Measurements on unstrained GaP0.5As0.5 (alloy, F-43m) find a band gap of 2.05 eV. We ran PBE+D3(BJ) on CuAu-ordered Ga2AsP [P-4m2] (-1.5% biaxial strain in the (001) plane) and found that its theoretical band gap is 1.0 eV.
When ZrMo₃C₂N₂ [P3̄m1] (+2% biaxial strain in the (11-20) plane) is calculated with GGA-PBEsol, the theoretical band gap is 0.0 eV.
When CsPbBr1.5I1.5 (alloy, Pnma) is measured, the band gap is 2.17 eV (film, 295 K, optical absorption). We ran SCAN on ordered CsPbBr₁.₅I₁.₅ [Pmmm] and found that its theoretical band gap is 1.6 eV.
When MoGeSi [Cmmm] is calculated with revPBE, the theoretical band gap is 0.0 eV.
We ran GGA-PBE on CrNbS₄ [Cmmm] and found that its theoretical band gap is 0.0 eV.
When K2PtC2 [P-3m1] (+1.5% biaxial strain in the (11-20) plane) is calculated with GGA-PBEsol, the theoretical band gap is 1.0 eV.
When Pb₂MgS₂Se [P3̄m1] (+3% biaxial strain in the (0001) plane) is calculated with rev-vdW-DF2, the theoretical band gap is 0.7 eV.
When a sheet of ordered W₀.₅Mo₀.₅Se₂ (+3% biaxial strain in its plane) is calculated with HSE06@PBE, the theoretical band gap is 1.8 eV.
When ordered Zr₀.₅Hf₀.₅O₂ [I4̄m2] is calculated with PBE+U, the theoretical band gap is 3.9 eV.
When MoNb [P4/mmm] is calculated with WC, the theoretical band gap is 0.0 eV.
When ordered RbBr₀.₇₅Cl₀.₂₅ [Im3̄m] (on the lattice of Cs4Br3Cl) is calculated with GGA-PBEsol, the theoretical band gap is 3.8 eV.
When InGaAlAs₃ [P3m1] is calculated with PBE0, the theoretical band gap is 1.7 eV.